- W2MoReSe8 [No. 6], under uniaxial strain of +2.4% in the [100] direction: PBE+D3(BJ) lattice parameter a 6.056 angstrom, lattice constant b 3.231 angstrom, c 12.64 angstrom, ρ_calc 8.659 g/cm3, average distance from each atom to its closest neighbor 2.535 angstrom, min. Mo–1NN distance 2.492 angstrom
- LaAlGe [No. 109], under uniaxial strain of +1.5% in the [110] direction: GGA-PBE lattice parameter a 4.408 angstrom, c 14.82 angstrom, ρ_calc 5.503 g/cm3, average distance from each atom to its closest neighbor 2.754 angstrom, min. Al–1NN distance 2.481 angstrom, longest center-to-vertex distance in the Al coordination polyhedron 2.521 angstrom; vs measured: unstrained LaAlGe (I41md): a = 4.336, c = 14.828 Å (diffraction)
- Ba3SrSi8 [No. 65], +0.8% equibiaxial strain in (001): GGA-PBEsol lattice parameter a 8.395 angstrom, lattice constant b 9.892 angstrom, c 6.983 angstrom, ρ_calc 4.148 g/cm3, average distance from each atom to its closest neighbor 2.706 angstrom, min. Sr–1NN distance 3.347 angstrom
- Cu8O3S [No. 111], under uniaxial strain of +2% in the [110] direction: GGA-PBEsol lattice parameter a 4.329 angstrom, c 8.974 angstrom, ρ_calc 5.816 g/cm3, average distance from each atom to its closest neighbor 1.857 angstrom, min. Cu–1NN distance 1.828 angstrom, longest center-to-vertex distance in the Cu coordination polyhedron 1.844 angstrom
- MgY4ScRu2 [No. 166]: GGA-PBE lattice parameter a 5.034 angstrom, c 24.93 angstrom, ρ_calc 5.711 g/cm3, average distance from each atom to its closest neighbor 3.062 angstrom
- K4AlTaCl12 [R-3m], +2.4% biaxial strain in the (10-10) plane: GGA-PBEsol lattice parameter a 6.881 angstrom, c 35.37 angstrom, ρ_calc 2.665 g/cm3, average distance from each atom to its closest neighbor 2.510 angstrom, min. K–1NN distance 3.050 angstrom, longest center-to-vertex distance in the K coordination polyhedron 3.561 angstrom
- CdHgS2 [No. 25]: GGA-PBE lattice parameter a 4.224 angstrom, lattice constant b 4.224 angstrom, c 17.86 angstrom, ρ_calc 5.896 g/cm3, average distance from each atom to its closest neighbor 2.579 angstrom, min. Cd–1NN distance 2.571 angstrom
- HgZnTe2 [No. 156], -1.5% equibiaxial strain in (0001): GGA-PBE lattice parameter a 4.457 angstrom, c 7.540 angstrom, ρ_calc 6.672 g/cm3, average distance from each atom to its closest neighbor 2.724 angstrom, min. Te–1NN distance 2.679 angstrom, longest center-to-vertex distance in the Te coordination polyhedron 2.842 angstrom
- W2Se3S [Cm], -3% biaxial strain in the (100) plane: PBE+D3(BJ) lattice parameter a 12.98 angstrom, lattice constant b 3.155 angstrom, c 5.461 angstrom, ρ_calc 9.545 g/cm3, average distance from each atom to its closest neighbor 2.454 angstrom, min. Se–1NN distance 2.513 angstrom
- Ti2TaMoSe8 [No. 25]: rev-vdW-DF2 lattice parameter a 3.426 angstrom, lattice constant b 12.71 angstrom, c 5.941 angstrom, ρ_calc 6.447 g/cm3, average distance from each atom to its closest neighbor 2.566 angstrom, min. Se–1NN distance 2.561 angstrom
- Mn2IrCo [No. 12], at p = 2.5 GPa: GGA-PBEsol (remark: not the ground state) lattice parameter a 8.315 angstrom, lattice constant b 2.553 angstrom, c 4.311 angstrom, ρ_calc 13.32 g/cm3, average distance from each atom to its closest neighbor 2.439 angstrom, min. Ir–1NN distance 2.505 angstrom
- Cs2HF [No. 166], under uniaxial strain of -1.2% in the [0001] direction: GGA-PBE lattice parameter a 4.435 angstrom, c 21.51 angstrom, ρ_calc 3.886 g/cm3, average distance from each atom to its closest neighbor 3.104 angstrom, min. F–1NN distance 3.082 angstrom, longest center-to-vertex distance in the F coordination polyhedron 3.082 angstrom
- inverse trirutile Cr2WO6 [No. 136], NM calculation: GGA-PBEsol lattice parameter a 4.625 angstrom, c 8.125 angstrom, ρ_calc 7.333 g/cm3, average distance from each atom to its closest neighbor 1.892 angstrom; vs measured: Cr2WO6 (P42/mnm): a = 4.582, c = 8.87 Å (diffraction), density 6680 kg/m³
- LuCdAlC2 [No. 115]: GGA-PBE lattice parameter a 3.768 angstrom, c 5.727 angstrom, ρ_calc 6.910 g/cm3, average distance from each atom to its closest neighbor 2.332 angstrom
- rhombohedral Sb [R-3m], +0.75% biaxial strain in the (0001) plane: GGA-PBEsol lattice parameter a 4.357 angstrom, c 10.95 angstrom, ρ_calc 6.738 g/cm3, average distance from each atom to its closest neighbor 2.942 angstrom, min. Sb–1NN distance 2.942 angstrom, longest center-to-vertex distance in the Sb coordination polyhedron 3.293 angstrom; vs measured: unstrained Sb (antimony, A7 (arsenic type), R-3m): density 6.7 g/cm³; unstrained Sb (arsenic structure, R-3m): a = 4.31, c = 11.279 Å (299 K, X-ray diffraction)
- MnFeNi6 [No. 123], under uniaxial strain of +0.8% in the [001] direction: GGA-PBE lattice parameter a 3.549 angstrom, c 7.172 angstrom, ρ_calc 8.511 g/cm3, average distance from each atom to its closest neighbor 2.503 angstrom, min. Ni–1NN distance 2.501 angstrom, longest center-to-vertex distance in the Ni coordination polyhedron 2.545 angstrom